NaV4O8 in Cm, share: 10 | HSE06 with 10% exact exchange | band gap calculated using HSE06 with 10% Hartree–Fock exchange 0.35 eV
Co₃O₆Rb in C2/m, monoclinic, share: 10 | HSE06 with 10% exact exchange | band gap calculated using HSE06 with 10% Hartree–Fock exchange 0.88 eV
BiKMg in P4/nmm, tetragonal, share: 10 | HSE06 with 10% exact exchange | band gap calculated using HSE06 with 10% Hartree–Fock exchange 0.66 eV [measured: band gap = 0.02 eV (single crystal, 5.2 K, scanning tunnelling spectroscopy)]